DFT results

| crystal | symmetry | system | theory | remark | result | experiment |
|---|---|---|---|---|---|---|
| beta-gallium nitride | - | - | optPBE-vdW | - | volume per atom 12 A^3/atom | GaN (P63mc): volume 11.52 Å³/atom (diffraction) |
| wurtzite boron arsenide | P63mc, #186 | 16 GPa | DFT-r2SCAN | - | volume per atom 12 A^3/atom | BAs (F-43m) at ambient pressure: volume 13.63 Å³/atom (diffraction) |
| Ni2IrY3 | P4/mmm, #123 | - | MACE-MPA-0 (machine-learned potential) | - | compression modulus 92 GPa | - |
| TiHf2Se6 | C2/m, #12 | - | rVV10 | - | volume per atom 25 A^3/atom | - |
| Nb3W4 | I4/mmm, #139 | - | DFT-HSE06 | - | volume per atom 17 A^3/atom | - |
| GaCoIrSc | F-43m, #216 | - | DFT-PBEsol | - | minimum optical phonon frequency ω_min at the Γ point (imaginary modes negative) 177.3 cm-1 | - |
| Sr4Ca | R-3m, #166 | - | r²SCAN+SOC | - | near-Fermi-level density of states (DOS, window half-width ≈ 0.2 eV) 1.530 states/eV per atom | - |
| Ti2Ge5C7 | R3m, #160 | under biaxial strain of -1.2% in the (0001) plane | DFT-PBEsol | - | E(ε) − E(0) 4.646 meV per atom; mean in-plane normal stress in the tension-positive convention -5.182 GPa | - |
| RbBrF2 | R-3m, #166 | - | DFT-HSE06 | - | C44 -0.13 GPa | - |
| In6Cd2Sr2O12Te | Fmm2, #42 | - | SevenNet-0 (machine-learned potential) | doubtful: the cell and its end members may not have kept one structure | ΔH_mix relative to Sr4In6O12Te (I-43m) and Cd4In6O12Te (I-43m) -1.660 meV per atom | - |
| Cs3Ag3Sb2 | R-3m | - | DFT (LDA) | - | volume per atom 34 A^3/atom | - |
| KAg2PO3S | Cm | - | DFT-r2SCAN | - | harmonic mean of the directional hole effective masses 1.574 m0 | - |
| Li2SrGeSe2S2 | Fmm2 | - | r²SCAN+SOC | - | E_f -1.4 eV atom⁻¹ | - |
| PtTiZr | P4/nmm, #129 | - | DFT-r2SCAN | - | near-Fermi-level density of states (DOS, window half-width ≈ 0.2 eV) 0.578 states/eV per atom | - |
| AlGa2NSb2 | I-4m2, #119 | - | DFT (LDA) | - | near-Fermi-level density of states (DOS, window half-width ≈ 0.2 eV) 0.347 states/eV per atom | - |
| Al2GaBP4 | P3m1, #156 | +1.5% biaxial strain parallel to (0001), zero out-of-plane strain | DFT-r2SCAN | - | E(ε) − E(0) 5.698 meV per atom; mean in-plane normal stress in the tension-positive convention 3.274 GPa | - |